## lanthanum yttriate (P3m1)
PET-OMat-S (machine-learned potential) results
volume: 15.2 Å³/atom

## Pt2Cu3Al5 (P4/mmm), -0.75% biaxial strain in the (001) plane
PBE results
theoretical band gap: 0.00 eV

## boron monophosphide (P6$_{3}$/mmc)
rev-vdW-DF2 results
lowest optical phonon at the zone centre (negative if imaginary): 43.65 cm⁻¹

## Sr2ZrTiO6 (I4/m), -0.75% biaxial strain in the (100) plane
PBEsol results
volume: 12.6 Å³/atom

## γ-CuTi
EAM (force field) results
volume: 14.8 Å³/atom
experiment: volume = 14.22 Å³/atom (diffraction)

## h-scandium(III) nitride (P6$_{3}$/mmc), [0001] axis strained uniaxially by -2%
PBEsol results
lattice constant a: 3.707 Å
lattice constant c: 4.364 Å
density: 3.770 g/cm³
mean distance to the nearest neighbour: 2.140 Å
shortest distance from Sc to its first shell of neighbours: 2.140 Å
longest distance from Sc to its first shell of neighbours: 2.182 Å
experiment: unstrained ScN (Fm-3m): density = 4.298 g/cm³ (X-ray)

## AuBrClIn (Amm2)
optB88-vdW results
formation energy: -0.61 eV/atom

## silver bismuth sulphide (R$\bar{3}$m)
PBEsol results
remark: without LO-TO splitting
highest zone-center phonon frequency: 250 cm-1

## MnPTe$_{3}$ (C2/m), -3% biaxial strain parallel to (001), zero out-of-plane strain
vdW-DF results
density of states within about 0.2 eV of the Fermi level: 0.414 states/eV per atom
largest spin moment on one atom: 2.575 μB

## WCo2 (I4/mmm)
PBEsol results
volume: 12.0 Å³/atom

## MoS$_{3}$SeTa (P3m1), biaxial ε$_{∥}$ = +1%, (0001) plane
PBE+D3(BJ) results
volume: 19.0 Å³/atom

## HfSSe (P$\bar{6}$m2), at p = 1 GPa
optB88-vdW results
volume: 22.8 Å³/atom

## MoNbSe$_{8}$W$_{2}$ (Pmm2), biaxial ε$_{∥}$ = +0.75%, (010) plane
PBE+D3(BJ) results
remark: doubtful: the average over energy may be far from the value at the Fermi level itself, and can even change the other way
density of states within about 0.4 eV of the Fermi level: 0.260 states/eV per atom

## MoSSe (P$\bar{6}$m2)
PBEsol results
remark: doubtful: it includes the strain energy of another functional's geometry
formation energy: -0.84 eV/atom

## BaCaGe$_{2}$O$_{6}$ (P4/mmm)
rigid-ion Morse (force field) results
bulk modulus: 198 GPa

## O$_{6}$PbSrTi$_{2}$ (P4/mmm)
r2SCAN+rVV10 results
remark: doubtful
mean electron effective mass: 0.66 m_e

## O$_{6}$SiSnZn$_{2}$ (R3), biaxial ε$_{∥}$ = +2.4%, (0001) plane
AM05 results
theoretical band gap: 1.94 eV

## Bi$_{2}$MnSe$_{4}$, ultrathin sheet
PBEsol results
mean distance to the nearest neighbour: 2.766 Å
height between the outermost atoms: 10.02 Å
lattice constant a: 4.019 Å
mean distance from the Se site to its 3 nearest neighbours: 2.758 Å

## Mg$_{2}$PtZn (P4/mmm)
SevenNet-l3i5 (machine-learned potential) results
remark: doubtful: it relaxed to a cell whose proportions differ from the given one's by over 8%
elastic constant C44: 35.62 GPa
Poisson's ratio (Hill average): 0.423

## MnCo2P2O8 (P21/c)
PBE+U results
volume: 11.9 Å³/atom

## L12 Cu$_{3}$Pd (Pm$\bar{3}$m), +2% biaxial strain parallel to (111), zero out-of-plane strain
WC results
density of states within about 0.2 eV of the Fermi level: 0.373 states/eV per atom
mean Fermi velocity: 6.311 10⁵ m/s
energy relative to the unstrained cell: 9.514 meV/atom
mean in-plane stress, positive in tension: 7.070 GPa

## GeSn (R$\bar{3}$m), biaxial ε$_{∥}$ = +3%, (0001) plane
LDA results
density of states within about 0.2 eV of the Fermi level: 0.154 states/eV per atom
mean Fermi velocity: 4.946 10⁵ m/s
energy relative to the unstrained cell: 16.14 meV/atom
mean in-plane stress, positive in tension: 2.918 GPa

## Al$_{2}$PSb (R3m), at p = 8 GPa
r2SCAN results
volume: 22.5 Å³/atom

## CGe$_{2}$Si$_{2}$ (R3m)
GFN1-xTB (tight binding) results
density of states within about 0.2 eV of the Fermi level: 0.148 states/eV per atom